When Ta3HfC2 (P6_3/mmc, no. 194) is calculated with MACE-MPA-0 (machine-learned potential), the compression modulus is 250 GPa.
We ran DFT-r2SCAN on ordered Ta0.2Nb0.8N (Cm, no. 8) and found that its distance from nitrogen to the closest atom in its first coordination shell is 2.215 angstrom and its first-shell N bond distance (max.) is 2.246 angstrom.
When PbFe2O4 (Cc) is calculated with DFT-PBE, the maximum local spin moment is 3.525 Bohr magnetons.
We ran optB88-vdW on Sn2Re2S7Se (P3m1, no. 156) and found that its DOS near E_F (about ±0.4 eV) is 0.352 states/eV per atom.
When TiBiFe2O6 (R3, no. 146) is calculated with MACE-MPA-0 (machine-learned potential), the polycrystalline shear modulus in the Voigt-Reuss-Hill approximation is 32.44 GPa, the E_Hill is 89.50 GPa, the single-crystal elastic constant C11 is 201.5 GPa, the single-crystal elastic constant C12 is 105.5 GPa, the single-crystal elastic constant C13 is 88.37 GPa and the single-crystal elastic constant C33 is 160.2 GPa.
When Na2LiFeF6 (P2_1/c, no. 14) is calculated with PBE+U, the cell volume per atom is 11.8 Å3/atom.
When γ-nickel is calculated with DFT (LDA), the single-crystal elastic constant C12 is 206.7 GPa, the single-crystal elastic constant C44 is 156.6 GPa and the maximum local spin moment is 0.660 Bohr magnetons. When it is measured, the C12 is 147.3 GPa (single crystal, 293 K, adiabatic), the C44 is 124.7 GPa (fcc) and the ordered moment is 0.6 μB (for Ni, reduced to saturation at 0 K).
When BaSrZrTiO6 (Pmmm, no. 47) (at 6 gigapascals) is calculated with PET-OMat-S (machine-learned potential), the cell volume per atom is 13.3 Å3/atom.
We ran SevenNet-l3i5 (machine-learned potential) on InGaAl2O6 (R3) and found that its compression modulus is 194 GPa.
When magnesium tin nitride (P3m1, no. 156) is calculated with PET-MAD-S 1.6 (machine-learned potential), the compression modulus is 125 GPa.
We ran SevenNet-l3i5 (machine-learned potential) on SrHfN2 (P4/nmm) (at 20 GPa) and found that its cell volume per atom is 14.6 Å3/atom.
We ran MACE-MPA-0 (machine-learned potential) on KLiTa2S6 (Cmmm, no. 65) and found that its cell volume per atom is 21.8 Å3/atom.